Simulation summary

Formula  Symmetry  System  Theory  Volume per atom [Å^3/atom]  observed
tetragonal ordered CdS₀.₂₅Se₀.₅Te₀.₂₅  P-4m2  -  HSE06  29.5  -
HfZrMoGa  P4mm  -  PBEsol  18.0  -
rhombohedral Al₄BAs₅  R3m  -  PET-MAD-S 1.6 (machine-learned potential)  21.1  -
fluorite-type PtGa₂  -  -  HSE06  17.5  volume 17.21 Å³/atom (diffraction)
tetragonal ordered In₀.₄Ga₀.₆N  I-4m2  -  PBEsol  12.9  -
orthorhombic dicobalt carbide  Pnnm  -  r2SCAN  8.9  volume 9.38 Å³/atom (diffraction)
rhombohedral BaPtSn₂  R-3m  -  r2SCAN  28.5  -
2H-tungsten disulfide  -  -0.75% biaxial strain in the (0001) plane  r2SCAN+D3(BJ)  17.7  unstrained WS2 (P63/mmc): volume 17.68 Å³/atom (diffraction)
BeCdGeS2O2  C2  -  r2SCAN  15.9  -
ZrTi2GeO8  Cmmm  -  HSE06  10.7  -
Hg3ZnSeTe3  Pmm2  -  optB88-vdW  34.0  -
monoclinic BaPd₂Sn₂  C2/m  +2.4% uniaxial strain along [100]  r2SCAN  25.6  -
rhombohedral Pt₂Cu₃  R-3m  +2.4% biaxial strain in the (0001) plane  LDA  13.1  -
cubic TiRh₃  Pm-3m  +1.5% uniaxial strain along [111]  PET-MAD-S 1.6 (machine-learned potential)  14.1  unstrained TiRh3 (Pm-3m): volume 13.96 Å³/atom (diffraction)
rhombohedral silicon phosphide  R3m  -  MACE-MPA-0+D3(BJ) (machine-learned potential)  20.0  SiP (Cmc21): volume 20.64 Å³/atom (293 K, diffraction)
rhombohedral InGa₂B₂Bi₅  R3m  -  r2SCAN+SOC  28.9  -